r2SCAN+U gives CeZrMoO₆ (#102) a calculated band gap of 1.1 eV.
r2SCAN predicts that AuPb2 (I4/mcm) has an atomic volume of 26 Å³/atom. When AuPb2 (I4/mcm) is measured, the volume is 25.13 Å³/atom (diffraction).